K2AgTaS4 (Fddd): calculated and measured properties

Volume. Calculations give 29.17 Å³/atom with PET-OMat-S (machine-learned potential), 27.9 Å³/atom with PET-MAD-S 1.6 (machine-learned potential), 26.79 Å³/atom with PBEsol, 27.39 Å³/atom with HSEsol, 28.06 Å³/atom with r2SCAN, 31.18 Å³/atom with revPBE, 29.19 Å³/atom with PBE and 27 Å³/atom with r2SCAN+rVV10. Experiment gives 27.69 Å³/atom (diffraction).